We ran OFR2 on strontium silver arsenide (SrAg6As2) [P4/mmm] (at 3 GPa) and found that its near-Fermi-level density of states (DOS, window half-width ≈ 0.2 eV) is 0.329 states/eV per atom.
When gadolinium nickel aluminum silicide (Gd2NiAl4Si2) [I4/mmm] is calculated with MS-B86bl, the near-Fermi-level density of states (DOS, window half-width ≈ 0.2 eV) is 0.356 states/eV per atom, the spin polarization around the Fermi energy is -13.19 % and the max. atomic spin moment ms is 6.908 μB.
When ruthenium sulfide (RuS2) [P6_3/mmc] is calculated with PET-MAD-S 1.6 (machine-learned potential) (remark: doubtful: it includes the strain energy of another functional's geometry), the energy relative to the pyrite phase is 456.7 meV per atom.
We ran DFT (PBEsol) on LiIn2AsS2 [I-4m2] and found that its heat of formation is -0.7 eV/atom.
When Fe3PtNi2 [P3m1] is calculated with DFT (PBEsol), the cell volume per atom is 12 A^3/atom.
When Cd3MnS3Se [P4/mmm] is calculated with DFT (PBEsol) (remark: not the ground state), the near-Fermi-level density of states (DOS, window half-width ≈ 0.2 eV) is 0.096 states/eV per atom, the spin polarization around the Fermi energy is 59.07 % and the max. atomic spin moment ms is 4.343 μB.
When PdAl2F5 [P4/mmm] is calculated with vdW-DF-cx (remark: doubtful: it includes the strain energy of another functional's geometry), the heat of formation is -1.3 eV/atom.
When iron gallium germanide (Fe6GaGe) [P4/mmm] (+3% biaxial strain parallel to (001), zero out-of-plane strain) is calculated with PBEsol+DMFT, the maximum long-time d-shell magnetic moment in the paramagnetic phase is 1.956 μB and the maximum equal-time d-shell moment is 2.415 μB.
When VW [R-3m] is calculated with r2SCAN meta-GGA, the mass per unit volume is 13.00 g/cm³, the avg. NN distance rNN is 2.640 Å, the lattice parameter a is 2.920 Å, the cell parameter along the c axis is 12.19 Å and the closest interatomic contact involving tungsten is 2.640 Å.
We ran DFT (PBEsol) on hafnium niobium chromium nitride (Hf4NbCrN6) [Amm2] (remark: without LO-TO splitting) and found that its highest phonon wavenumber at q = 0 (without LO–TO splitting) is 689 cm^-1.
We ran HSE12 on the Ni-Pd-Co compound NiPd2Co [I4/mmm] and found that its near-Fermi-level density of states (DOS, window half-width ≈ 0.2 eV) is 0.276 states/eV per atom, its spin polarization around the Fermi energy is -29.36 % and its max. atomic spin moment ms is 2.553 μB.
We ran MS2 on ScHOSe [P2_1/m] and found that its cell volume per atom is 14 A^3/atom.
We ran HSE06+D3 on Zr3PtS6Se2 [P3m1] ((0001)-plane biaxial strain: -1.5%) and found that its calculated minimum direct energy gap is 1.822 eV, its strain energy Es is 5.726 meV per atom and its average of the two in-plane principal stresses (tension taken as positive) is -2.637 GPa.
In experiments on unstrained CdSiP2 (I-42d), the smallest direct gap is 2.65 eV (298 K). In experiments on unstrained CdSiP2 (chalcopyrite, I-42d), the hole mass is 0.7 m_e. We ran HSE06 hybrid DFT on CdSiP2 [I-42d] (-2.4% uniaxial strain along [110], other dimensions held) and found that its calculated minimum direct energy gap is 1.992 eV, its hole eff. mass (directional harmonic avg.) is 0.310 m0, its strain energy Es is 5.896 meV per atom and its uniaxial tensile stress (negative in compression) is -3.769 GPa.
When C6H8Al2O4 [P-1] (under uniaxial strain of +2% in the [001] direction, other dimensions fixed) is calculated with GW (G0W0@HSE06), the calculated VBM–CBM gap is 5.2 eV.
When the Li-Mg-Ir-Sn compound LiMgIr4Sn4 [Pmm2] ((001)-plane biaxial strain: +1.5%) is calculated with PET-MAD-S 1.6 (machine-learned potential), the strain energy Es is 4.776 meV per atom and the average of the two in-plane principal stresses (tension taken as positive) is 2.693 GPa.
We ran r2SCAN meta-GGA on Sc3Ti3P2As3Sb [Cm] and found that its near-Fermi-level density of states (DOS, window half-width ≈ 0.4 eV) is 0.424 states/eV per atom.
When the Mg-Al compound Mg8Al [I4/mmm] is calculated with DFT-LDA, the near-Fermi-level density of states (DOS, window half-width ≈ 0.2 eV) is 0.380 states/eV per atom.
We ran r2SCAN meta-GGA on LiNb13O33 [C2/m] (+2.25% shear strain between [100] and [010]) (remark: doubtful: the cells may differ in a second way, such as a distortion that only some of them made, so their differences needn't come from the stated change) and found that its effective mass of electrons is 0.89 m0.
We ran OFR2 on Cd2WNbN4 [P-6m2] (at 10 GPa) and found that its cell volume per atom is 11 A^3/atom.
When iridium gold fluoride (IrAuF6) [R-3] is calculated with r2SCAN meta-GGA, the heat of formation is -1.4 eV/atom.
We ran HSE06 hybrid DFT on SrCaCoMoO6 [I-4] and found that its net spin moment is 0.3 μB/atom.
We ran HSE06 hybrid DFT on K3CeAs2S8 [P21/c] (on the lattice of K3CeP2S8) and found that its max. atomic spin moment ms is 0.970 μB.
We ran r2SCAN meta-GGA on In5Al2N3As4 [R3m] and found that its cell volume per atom is 21 A^3/atom.
When ordered Sn0.5Ge0.25Si0.25 [R-3m] (+2.4% biaxial strain parallel to (11-20), zero out-of-plane strain) is calculated with DFT (PBEsol), the near-Fermi-level density of states (DOS, window half-width ≈ 0.2 eV) is 0.149 states/eV per atom and the average of the two in-plane principal stresses (tension taken as positive) is 2.802 GPa.
We ran DFT (PBEsol) on In2B2As3Sb [Fmm2] and found that its cell volume per atom is 21 A^3/atom.
Experiment gives unstrained CdS (P63mc) a band gap of 2.42 eV. We ran r2SCAN meta-GGA on cadmium sulfide (CdS) [P3m1] (same cell size and shape as HgS) and found that its calculated VBM–CBM gap is 1.5 eV.
We ran TASK on chromium carbide (CrC) [I4_1/amd] and found that its near-Fermi-level density of states (DOS, window half-width ≈ 0.2 eV) is 0.526 states/eV per atom.
We ran PBEsol+SOC on the Ti-Pt-Cu compound TiPt4Cu [F-43m] (same cell size and shape as TiCo4Cu) and found that its near-Fermi-level density of states (DOS, window half-width ≈ 0.2 eV) is 0.504 states/eV per atom.
We ran EAM (force field) on the Ta-Ni compound TaNi7 [Fm-3m] (uniaxial [110] strain of -3%) and found that its cell volume per atom is 11 A^3/atom.
We ran DFT (PBEsol) on Sn6Ge5Si [P3m1] and found that its near-Fermi-level density of states (DOS, window half-width ≈ 0.4 eV) is 0.194 states/eV per atom.
As measured, La3Tl (Pm-3m) has a volume of 33.75 Å³/atom (diffraction). When the La-Tl compound La3Tl [Pm-3m] is calculated with r2SCAN meta-GGA, the cell volume per atom is 33 A^3/atom.